Calculated properties

formula & space group & system & method & volume [Å³/atom] & experiment \\
\hline
Mg$_3$Al$_5$ & No. 164 & spin polarisation off & r²SCAN & 18.2 & - \\
BaZrN$_2$ & No. 129 & - & r²SCAN+rVV10 & 18.1 & - \\
CdZn4S5 & I-4 & - & r²SCAN & 20.6 & - \\
Zr$_4$BN & No. 74 & - & r²SCAN & 17.6 & - \\
InGa$_2$N$_3$ & No. 36 & - & r²SCAN & 12.6 & - \\
TaAlGe & No. 43 & - & r²SCAN & 16.0 & - \\
CoNi2 & Cmcm & - & r²SCAN & 10.6 & - \\
Ta5Si3N & P63/mcm & - & r²SCAN & 14.3 & - \\
Sr$_5$Ga$_6$O$_{14}$ & No. 14 & - & r²SCAN & 14.5 & - \\
ZnAlAsS & R3m & - & r²SCAN & 21.3 & - \\
Ti3Sn & Pm-3m & - & r²SCAN & 18.4 & - \\
monoclinic ZrO$_2$ & No. 14 & - & r²SCAN & 11.8 & volume = 11.72 Å³/atom (diffraction) \\
B$_2$AsP & No. 122 & - & r²SCAN+rVV10 & 12.6 & - \\
La$_2$Rh & No. 166 & - & r²SCAN & 32.2 & - \\
monoclinic NbTe2 & C2/m & - & r²SCAN+rVV10 & 26.6 & volume = 26.20 Å³/atom (diffraction) \\
Ag$_2$GeO$_3$ & No. 19 & - & r²SCAN & 14.3 & - \\
CaAs$_2$P & No. 2 & - & r²SCAN & 22.4 & - \\
Na$_2$HfO$_3$ & No. 62 & - & r²SCAN & 13.9 & - \\
Hf$_2$TiN$_3$ & No. 164 & - & r²SCAN & 10.9 & - \\
MAB phase Mn2AlB2 & Cmmm & - & r²SCAN+rVV10 & 9.5 & volume = 9.35 Å³/atom (diffraction) \\
Ba3Mo2O9 & R-3c & - & r²SCAN & 14.8 & - \\
RhSi & P21/c & - & r²SCAN & 13.2 & volume = 13.04 Å³/atom (diffraction) \\
KBa$_3$N & No. 194 & - & r²SCAN & 51.6 & - \\
Ta$_4$Co$_4$Si$_7$ & No. 139 & - & r²SCAN & 12.7 & - \\
Heusler Co2FeGe & Fm-3m & - & r²SCAN & 11.6 & - \\
ilmenite-type ZnTiO3 & R-3 & - & r²SCAN+rVV10 & 10.2 & - \\
NaPd$_4$Cd$_8$ & No. 139 & - & r²SCAN & 19.7 & - \\
LaRh$_6$Sb$_4$ & No. 187 & - & r²SCAN+rVV10 & 18.2 & - \\
Cu$_2$SnTe$_3$ & No. 44 & - & r²SCAN+rVV10 & 28.2 & - \\
LiCu3 & I4/mmm & - & r²SCAN & 11.6 & - \\
V$_2$MnSi$_6$ & No. 21 & - & r²SCAN & 12.1 & - \\
MoAlGe & No. 153 & - & r²SCAN & 14.9 & - \\